First-principles data

Calculations on C8H4N16O2 [P21/c] with HSE06 yield a computed direct band gap of 2.80 eV and a bandgap calculated with spin–orbit coupling (SOC) of 2.80 eV.
With HSE06, we obtain for Ca6N2Te3 [R-3c] a computed direct band gap of 2.85 eV, a bandgap calculated with spin–orbit coupling (SOC) of 2.77 eV and a computed direct band gap with SOC of 2.77 eV.
With HSE06, we obtain for K2Li2CeS4 [C2/m] a computed direct band gap of 2.46 eV and a bandgap calculated with spin–orbit coupling (SOC) of 2.11 eV.
Calculations on FrTl3Cl8 [P-3m1] with r2SCAN+rVV10 yield a computed direct band gap of 2.44 eV, a bandgap calculated with spin–orbit coupling (SOC) of 2.33 eV and a computed direct band gap with SOC of 2.39 eV.
With HSE06, we obtain for TeO2 [Fdd2] a computed direct band gap of 5.18 eV, a bandgap calculated with spin–orbit coupling (SOC) of 4.35 eV and a computed direct band gap with SOC of 4.95 eV. In experiments on TeO2 (P43212), the band gap is 3.69 eV (powder, 295 K, diffuse reflectance). In experiments on TeO2 (alpha-TeO2 (paratellurite), P41212), the smallest direct gap is 3.79 eV (powder, diffuse reflectance spectroscopy).
With HSE06, we obtain for RbV(SO4)2 [P-3] a computed direct band gap of 3.45 eV.
With HSE06, we obtain for Sr2SiS4 [Pnma] a computed direct band gap of 4.15 eV and a bandgap calculated with spin–orbit coupling (SOC) of 4.15 eV. Experimentally, Sr2SiS4 (P21/m) has an optical gap of 4.35 eV (roughly, the onset of absorption, at an unstated temperature, by diffuse reflectance, on a powder).
Calculations on FeAm2SbO7 [Imma] with HSE06 yield a computed direct band gap of 2.20 eV.
Calculations on CsNaVSe3 [Cmcm] with HSE06 yield a computed direct band gap of 1.50 eV.
Calculations on ZnBeO2 [I-42d] with GW (G0W0 from r2SCAN) yield a computed direct band gap of 5.48 eV, a Z_VBM of 0.79, a Z_CBM of 0.84, a bandgap calculated with spin–orbit coupling (SOC) of 5.48 eV and a computed direct band gap with SOC of 5.48 eV.
Calculations on CaGeBr4 [C2] with HSE06 yield a computed direct band gap of 3.85 eV and a bandgap calculated with spin–orbit coupling (SOC) of 3.55 eV.
With HSE06, we obtain for Na2Ce2NpS6 [C2/m] a computed direct band gap of 2.30 eV.